DFT results

formula	symmetry	case	lab value	method	remark	maximum zone-center phonon frequency (no LO-TO splitting) [cm-1]
LaAl2SiSn	P3m1	-	-	hybrid DFT (HSE06)	without LO-TO splitting	355
Cu₂F₆Sr	P-31m	on the lattice of SrNi2F6	-	DFT (r2SCAN)	doubtful: the result may have an error that comes from the set-up or the analysis; without LO-TO splitting	687
tetra-auricupride (AuCu)	-	-	-	N12	without LO-TO splitting	199
BaGa₂S₂Se₂	Cccm	-	-	DFT (PBEsol)	without LO-TO splitting	363
Pt₇Sn	Fm-3m	-	-	PET-MAD-S 1.6 (machine-learned potential)	without LO-TO splitting	190
PdSbTi₆	Pm-3	-	-	MACE-MPA-0 (machine-learned potential)	without LO-TO splitting	281
CuGa3P2Te2	P-4m2	on the lattice of CuIn3P2Te2	-	DFT (r2SCAN)	without LO-TO splitting	287
O₆Ru₂Sr	P-31m	-	highest zone-centre phonon = 632.5 cm⁻¹ (layered hexagonal, Ru honeycomb, powder, 300 K, polarized Raman)	DFT (r2SCAN)	without LO-TO splitting	668
C₅Si₃Zr₂	I-4m2	-	-	MACE-MPA-0 (machine-learned potential)	without LO-TO splitting	697
Co₆Ga₄MnV	C2/m	-	-	DFT (r2SCAN)	doubtful; without LO-TO splitting	307
AlCu	Pmmm	on the lattice of PtAl	-	DFT (PBEsol)	without LO-TO splitting	198
Bi₄SSeTe₄	P2/m	-	-	r²SCAN+rVV10	without LO-TO splitting	184
AgAlTiZn	Pmmm	-	-	DFT (LDA)	without LO-TO splitting	350
L12 Rh₃V	-	-2.4% uniaxial strain along [001]	-	HISS	without LO-TO splitting	274
hexagonal molybdenum phosphide	-	+4.5% shear strain between [0001] and [11-20]	unstrained MoP (P-6m2): highest zone-centre phonon = 409 cm⁻¹ (single crystal, Raman at room temperature)	DFT (r2SCAN)	without LO-TO splitting	443
Co₄SnZr	F-43m	-	-	MACE-MPA-0 (machine-learned potential)	without LO-TO splitting	297